Formula & Symmetry & Case & Method & Calculated smallest direct gap [eV] & experimental value \\
\hline
lanthanum lutetium oxide & - & (11$\bar{2}$0)-oriented slab, roughly 8 angstroms thick, using the ordered phase's crystallographic axes & RPBE & 2.844 & - \\
HZO & P2$_1$/m, monoclinic & - & HSE06@PBE & 6.360 & - \\
alpha-tin selenide & Pnma, orthorhombic & ultrathin sheet, 3 layers thick & HSE06@PBE & 1.408 & bulk SnSe (orthorhombic, Pnma): smallest direct gap = 1.2 eV (300 K) \\
ferroelectric LiTaO3 & R3c & (11-20) surface, 10.3 Å film & HSE06@PBE & 5.311 & bulk LiTaO3 (R3c): smallest direct gap = 4.9 eV (298 K) \\
Pb$_4$SnSe$_4$Te & R3m, rhombohedral & (11$\bar{2}$0)-oriented surface, 6.5 Å thick layer & hybrid DFT (HSE06) & 0.914 & bulk Pb4SnSe4Te (alloy, Fm-3m): band gap = 0.14 eV (300 K, handbook value) \\
Hf$_3$Se$_5$S & P31m, trigonal & ultrathin sheet, thickness 1 layer & PBE0@PBE & 3.169 & - \\
BiSbTe$_3$ & R3m, rhombohedral & - & r2SCAN+rVV10 & 0.454 & - \\
CdI2-type tin diselenide & - & ultrathin sheet, 5 layers thick & HSEsol & 1.438 & bulk SnSe2 (CdI2 type, P-3m1): smallest direct gap = 1.97 eV (single crystal, 77 K, allowed direct transitions, optical absorption edge) \\
magnesium oxide & - & (001)-oriented slab, roughly 8 angstroms thick & DFT (PBEsol) & 3.633 & - \\
wurtzite boron phosphide & - & (11$\bar{2}$0)-oriented surface, 6.3 Å thick layer & HSEsol & 2.247 & BP (F-43m): smallest direct gap = 4.25 eV (film, photo- and electroreflectance) \\
Na2S & Fm-3m & (110) surface, 11.3 Å film & DFT (PBE) & 2.446 & - \\
Sn$_2$PbSeTe$_2$ & P3m1, trigonal & - & rSCAN & 0.265 & - \\
LaSi$_2$NbO$_8$ & I$\bar{4}$m2, tetragonal & - & DFT (PBEsol) & 2.457 & - \\
bismuth antimonide & P2$_1$/m, monoclinic & (010)-oriented surface, 11.2 Å thick layer & HSEsol & 0.378 & - \\
LuF3 & P-3m1 & (10-10) surface, 6.6 Å film & HSE06@PBE & 9.838 & - \\
tantalum pentoxide & Cmmm, orthorhombic & (010)-oriented surface, 6.5 Å thick layer & PBE0@PBE & 5.458 & bulk Ta2O5 (Amm2): band gap = 4.0 eV (powder, diffuse reflectance) \\
α-GeSe & Pnma & sheet, 3 layers & HSE06@PBE & 1.400 & GeSe (Pnma): smallest direct gap = 1.52 eV (nanostructure, 4 layers, diffuse reflectance) \\
InGa$_3$AlP$_5$ & R3m, rhombohedral & (11$\bar{2}$0)-oriented surface, 5.9 Å thick layer & hybrid DFT (HSE06) & 1.327 & - \\
tetradymite-type Sb$_2$SeTe$_2$ & - & ultrathin sheet, 2 layers thick & PW91 & 0.445 & bulk Sb2SeTe2 (R-3m): band gap = 0.34 eV (296 K, optical transmission) \\
tin disulfide & I$\bar{4}$2d, tetragonal & - & PBE0@PBE & 3.541 & SnS2 (CdI2 type, P-3m1): smallest direct gap = 2.88 eV (single crystal, forbidden direct transitions, optical absorption) \\
CdHgSSe & P3m1, trigonal & (11$\bar{2}$0)-oriented surface, 4.3 Å thick layer & HSEsol & 2.657 & - \\
alpha-cristobalite silica & P4$_1$2$_1$2, tetragonal & (100)-oriented surface, 12.7 Å thick layer & PBE0@PBE & 5.038 & bulk SiO2 (P42/mnm): optical gap = 8.75 eV (single crystal, 290 K, optical absorption threshold) \\
Sc$_2$InN$_3$ & Immm, orthorhombic & (001)-oriented surface, 14.4 Å thick layer & DFT (PBEsol) & 0.293 & - \\
orthorhombic molybdenum trioxide & - & - & rev-vdW-DF2 & 2.628 & MoO3 (orthorhombic alpha-MoO3, Pnma): smallest direct gap = 3.2 eV (nanostructure, diffuse reflectance spectroscopy) \\